Calculated properties

[r²SCAN] CrNaO2 (space group I-4): formation energy = -1.93 eV atom⁻¹ [measured: CrNaO2 (R-3m): formation enthalpy = -876.5 kJ/mol, or -2.271 eV/atom (298 K, Kubaschewski's thermochemical tables)]
[HSEsol] Mg3TeSe2 (space group Imm2): mean atomic volume = 28.1 Å³/atom
[DFT-LDA] Ac2HAsO2 (space group Cm): magnetic moment = 0.00 Bohr magnetons per atom
[r2SCAN+U] FeGa2O7P (space group Cm): maximum atomic magnetic moment μ_max = 3.91 Bohr magnetons, saturation magnetic polarisation Js = 0.00 T, energy of the lowest non-ferromagnetic order relative to the ferromagnetic state = -9 meV per magnetic atom
[r2SCAN+U] ZnF2 (space group I-42d): magnetic moment = 0.00 Bohr magnetons per atom
[r²SCAN] AgCsO2 (space group Cmcm): mean atomic volume = 24.2 Å³/atom
[GGA-PBE] VBO3 (space group Pnma): magnetic moment = 0.40 Bohr magnetons per atom [measured: VBO3 (R-3c): net moment = 0.362 μB/atom (from static magnetisation)]
[r²SCAN] Mn4Na4P3N (space group Cmcm): magnetic moment = 0.00 Bohr magnetons per atom
[r²SCAN] Mn2Sr3Sb2Te2 (space group P-3m1): mean atomic volume = 32.6 Å³/atom
[r2SCAN+D4] W2TeSeS2 (space group Pm): mean atomic volume = 20.6 Å³/atom
[PBEsol+DMFT at 600 K] MnP2O6 (space group C2/c), double counting: following, kelvin: 600: share of the density of states projected onto magnetic ions at the poorer gap edge in dynamical mean-field theory (0 if there is no gap or a wide band sets it) = 22 %, average long-lived magnetic moment of the Mn atoms from DMFT = 4.9 Bohr magnetons
[r2SCAN+D4] PH2I2 (space group C2): calculated bandgap energy = 1.98 eV